Q: What does evGW0@r2SCAN give for NaHCl2 (Pnnm) (+3% uniaxial strain along [010])?
A: The calculated minimum direct energy gap is 8.888 eV.

Q: What does HSE06@PBE give for RbNaTa2O6 (Amm2) (on the lattice of KNaTa2O6)?
A: The calculated minimum direct energy gap is 4.168 eV.

Task: estimate the rVV10 result for C13H12N2O2 (P-1) (+2.4% biaxial (001) strain at constant perpendicular cell length).
Answer: calculated minimum direct energy gap 2.241 eV

Q: What does hybrid DFT (HSE06) give for tetragonal scheelite BiVO4 (I41/a) (-2% uniaxial strain along [001])?
A: The calculated minimum direct energy gap is 3.449 eV, the directionally averaged hole effective mass (harmonic mean) is 1.049 m0, the strain energy per atom is 2.093 meV atom⁻¹ and the tension-positive uniaxial stress is -2.648 GPa.

Q: What does DFT (r2SCAN) give for PbGe2SSe2 (P3m1)?
A: The calculated minimum direct energy gap is 0.226 eV.

Task: estimate the r2SCAN+D3(BJ) result for Zn2Sn3MgO6 (Cmm2).
Answer: calculated minimum direct energy gap 0.950 eV

Q: What does DD-RSH-CAM+SOC give for SnCuYS3 (P21/m) (+3% biaxial (001) strain at constant perpendicular cell length)?
A: The calculated minimum direct energy gap is 2.390 eV.

Q: What does HSE06+D3 give for C5H11NO5 (Cc) (at 2 GPa)?
A: The calculated minimum direct energy gap is 6.899 eV.

Task: estimate the hybrid DFT (HSE06) result for barium aluminum niobate (Fm-3m) (-1% equibiaxial strain in (111)).
Answer: calculated minimum direct energy gap 4.610 eV, strain energy per atom 3.540 meV atom⁻¹ and average in-plane normal stress (+ tensile, − compressive) -4.213 GPa

Q: What does hybrid DFT (HSE06) give for TaLiTe2 (P63/mmc)?
A: The calculated minimum direct energy gap is 1.238 eV and the directionally averaged hole effective mass (harmonic mean) is 0.718 m0.

Q: What does DD-r2SCANH give for AlSc4AgSe8 (P-42m) (-1.2% uniaxial deformation along [100])?
A: The calculated minimum direct energy gap is 2.910 eV.

Task: estimate the DD-RSH-CAM result for calcium peroxide (I4/mmm) (at 12 GPa).
Answer: calculated minimum direct energy gap 6.876 eV

Q: What does hybrid DFT (HSE06) give for TaAg3SSe3 (R3m) (-1% equibiaxial strain in (11-20))?
A: The calculated minimum direct energy gap is 3.076 eV, the directionally averaged hole effective mass (harmonic mean) is 0.681 m0, the strain energy per atom is 0.771 meV atom⁻¹ and the average in-plane normal stress (+ tensile, − compressive) is -0.370 GPa.

Task: estimate the hybrid DFT (HSE06) result for HgS (P3m1).
Answer: calculated minimum direct energy gap 0.408 eV
Measurements on HgS (red HgS, P3121) find a band gap of 2.1 eV.

Q: What does HSEsol give for orthorhombic tridymite (silica) (C2221) (+1% uniaxial deformation along [100])?
A: The calculated minimum direct energy gap is 7.351 eV.
Experiment gives unstrained SiO2 (P42/mnm) an optical gap of 8.75 eV (single crystal, 290 K, optical absorption threshold).

Task: estimate the hybrid DFT (HSE06) result for Zn4Hg4SeSTe6 (P1) (+2.4% equibiaxial strain in (001)).
Answer: calculated minimum direct energy gap 0.506 eV

Task: estimate the hybrid DFT (HSE06) result for Zn2Pb4I11Br (Pm).
Answer: calculated minimum direct energy gap 2.649 eV

Task: estimate the TASK result for pyrochlore bismuth stannate (+2% uniaxial deformation along [110]).
Answer: calculated minimum direct energy gap 4.287 eV

Q: What does DFT (r2SCAN) give for Ga3InP2Sb2 (Cmm2) (+3% uniaxial deformation along [100])?
A: The calculated minimum direct energy gap is 0.260 eV.

Task: estimate the MS2 result for hafnium germanate (P-4m2).
Answer: calculated minimum direct energy gap 1.458 eV

Q: What does DFT (r2SCAN) give for NbVRu3Si2 (R3m) (+1% biaxial strain in the (0001) plane) (remark: doubtful: the gap is so narrow that the bands may be crossed or inverted)?
A: The calculated minimum direct energy gap is 0.689 eV.

Task: estimate the RS-DDH result for AgGaKFrCl6 (F-43m).
Answer: calculated minimum direct energy gap 3.249 eV and 50th-percentile optical transition energy 11.46 eV

Task: estimate the hybrid DFT (HSE06) result for Al10MgO16 (R3m) (+1.6% uniaxial deformation along [1-100]).
Answer: calculated minimum direct energy gap 6.611 eV, strain energy per atom 2.264 meV atom⁻¹ and tension-positive uniaxial stress 5.154 GPa

Task: estimate the vdW-DF-cx result for lead orthogermanate (I4/mmm) (at 16 GPa).
Answer: calculated minimum direct energy gap 2.093 eV

Task: estimate the GLLB-SC result for HfBa2STe2Se (Immm).
Answer: calculated minimum direct energy gap 0.924 eV

Task: estimate the ωB97X result for CBr3F3Ge (C2/m).
Answer: calculated minimum direct energy gap 9.822 eV

Task: estimate the hybrid DFT (HSE06) result for SrLiTeF (P4/nmm).
Answer: calculated minimum direct energy gap 3.402 eV

Task: estimate the ωB97X result for C2H12B2N2 (P21/c) (at 2 GPa).
Answer: calculated minimum direct energy gap 12.95 eV

Q: What does GW (G0W0@PBEsol) give for cristobalite-like germanium diselenide (I-42d)?
A: The calculated minimum direct energy gap is 2.644 eV.
Measurements on GeSe2 (P21/c) find a band gap of 2.74 eV (at an unstated temperature).

Q: What does HSE06+D3 give for mercurous fluoride (I4/mmm) (at 1.5 GPa)?
A: The calculated minimum direct energy gap is 3.607 eV.

Q: What does hybrid DFT (HSE06) give for CdSr4S5 (I4/m) (cell parameters taken from Sr4PbS5)?
A: The calculated minimum direct energy gap is 2.935 eV.

Q: What does RS-DDH give for Zn3V2O8 (R-3m) (-2% biaxial strain in the (0001) plane)?
A: The calculated minimum direct energy gap is 5.172 eV.
In the lab, unstrained Zn3V2O8 (Cmce) shows a band gap of 2.96 eV (powder, UV-vis absorption edge with integrating sphere).